Calculated properties

1. HfZr4 (space group Immm), +2% biaxial strain in the (010) plane: WC density of states within about 0.2 eV of the Fermi level 0.961 states/eV per atom
2. monoclinic copper germanium sulfide (space group No. 9), +1.5% biaxial strain parallel to (001), zero out-of-plane strain: vdW-DF-cx (remark: doubtful: the gap is so narrow that the bands may be crossed or inverted) calculated smallest direct gap 0.105 eV; vs experimental value: unstrained Cu2GeS3 (Cc): band gap 1.59 eV (exciton photoluminescence)
3. rhombohedral ordered Ba0.5Sr0.5Te (space group No. 166): PET-MAD-S 1.6 (machine-learned potential) volume 40.5 Å³/atom
4. tetragonal Ta2Cu (space group No. 139): N12 (remark: without LO-TO splitting) highest zone-center phonon frequency 203 cm-1
5. tetragonal ZrAlGa2 (space group No. 123): BEEF-vdW formation energy -0.43 eV/atom
6. monoclinic RbAgAu2Se2 (space group No. 12): r2SCAN meta-GGA calculated band gap 1.62 eV
7. rhombohedral BaSnO3 (barium stannate) (space group No. 167), with the lattice vectors of PbSnO3: DFT (PBEsol) static dielectric constant 19.2; vs experimental value: unstrained BaSnO3 (cubic perovskite, Pm-3m): static permittivity 18
8. orthorhombic GeO (germanium monoxide) (space group No. 44), P = 1 GPa: r2SCAN+rVV10 volume 18.3 Å³/atom
9. cubic BaTiO3 (space group Pm-3m): AM05 volume 12.6 Å³/atom; vs experimental value: volume 12.86 Å³/atom (diffraction)
10. AlB2-type VB2 (space group P6/mmm): r2SCAN meta-GGA resistivity from phonons at 300 K (in the basal plane) 9.186 μΩ cm, resistivity from phonons at 300 K (along c) 6.426 μΩ cm, electron-phonon coupling constant λ 0.314, electrons' mean free path at 300 K 9.527 nm; vs experimental value: resistivity 13 μΩ cm, resistivity 23 μΩ cm (298 K)
11. tetragonal CO2 (carbon dioxide) (space group No. 136), P = 6 GPa: HSE06+D3 (remark: doubtful: two programs disagree under rVV10) calculated smallest direct gap 9.263 eV
12. β-tin, uniaxial [110] strain of -1.5%: HISS+SOC density of states within about 0.2 eV of the Fermi level 0.398 states/eV per atom, mean Fermi velocity 14.46 10⁵ m/s
13. Mn6InGaC2 (space group Fm-3m), +2% uniaxial strain along [001]: HISS volume 15.2 Å³/atom
14. orthorhombic AlB2N3 (space group No. 44), P = 2 GPa: rSCAN volume 7.2 Å³/atom
15. orthorhombic ordered Ga0.25Al0.75As (space group No. 25): r2SCAN meta-GGA formation energy -0.59 eV/atom
16. triclinic AlPOTeSe2 (space group No. 1): SevenNet-l3i5 (machine-learned potential) volume 27.5 Å³/atom
17. tetragonal La2Pt (space group No. 140): vdW-DF-cx density of states within about 0.2 eV of the Fermi level 1.172 states/eV per atom
18. monoclinic C2H6Zn (space group No. 14), P = 2 GPa: HSE06+D3 lattice constant a 3.725 Å, lattice constant c 7.067 Å, density 2.082 g/cm³, mean distance to the nearest neighbour 1.185 Å, shortest distance from Zn to its first shell of neighbours 1.932 Å, longest distance from Zn to its first shell of neighbours 1.932 Å; vs experimental value: C2H6Zn (P21/c): a = 7.457 Å (single crystal, 150 K, single-crystal X-ray diffraction, on the paper's own axes)
19. orthorhombic Ti2ZnN (space group No. 63): DFT (PBEsol) calculated band gap 0.00 eV
20. tetragonal CaAuNiGe2 (space group No. 119): DFT (PBEsol) bulk modulus 94 GPa
21. Mn2CoSn (space group F-43m): r2SCAN meta-GGA density of states within about 0.2 eV of the Fermi level 0.227 states/eV per atom, mean Fermi velocity 7.611 10⁵ m/s
22. monoclinic PbHgSeTe (space group No. 8): HSE06 hybrid DFT volume 33.2 Å³/atom
23. tetragonal Ga5N2As3 (space group No. 119): r2SCAN+D3(BJ)-ATM volume 17.3 Å³/atom
24. D019 Fe3Ga (space group P63/mmc), +1.6% uniaxial strain along [0001]: HISS (remark: doubtful) lowest optical phonon at the zone centre (negative if imaginary) -476.3 cm⁻¹
25. triclinic ordered Ag2HgSiTe2.5Se1.5 (space group No. 1): DFT (PBEsol) highest zone-centre vibration of the computed cell 397.1 cm⁻¹, energy of mixing from Ag2HgSiTe4 and Ag2HgSiSe4 in the Pmn21 structure 7.405 meV/atom, hole mass (harmonic mean over directions) 0.538 m_e
26. RhCu3Ag (space group Cm): r2SCAN meta-GGA volume 13.2 Å³/atom
27. monoclinic ordered KC2N2I0.5Br0.5 (space group No. 12): DFT (PBEsol) mean electron effective mass 1.57 m_e
28. orthorhombic Cs2Na2TiTe4 (space group No. 21): PET-MAD-S 1.6+D3(BJ) (machine-learned potential) volume 40.6 Å³/atom
29. tetragonal PdAg3 (space group No. 139): vdW-DF3-opt2 density of states within about 0.2 eV of the Fermi level 0.284 states/eV per atom, energy relative to the Pm-3m structure 1.30 meV/atom
30. AlB3Sb2As2 (space group Cm): AK13 mean electron effective mass 0.22 m_e
31. cubic NbMnFeSn (space group No. 216): r2SCAN meta-GGA density 9.410 g/cm³, mean distance to the nearest neighbour 2.644 Å, lattice constant a 6.105 Å, mean distance from the Nb site to its 8 nearest neighbours 2.644 Å
32. D022 titanium trialuminide (space group No. 139): DFT (PBEsol) lowest optical phonon at the zone centre (negative if imaginary) 202.5 cm⁻¹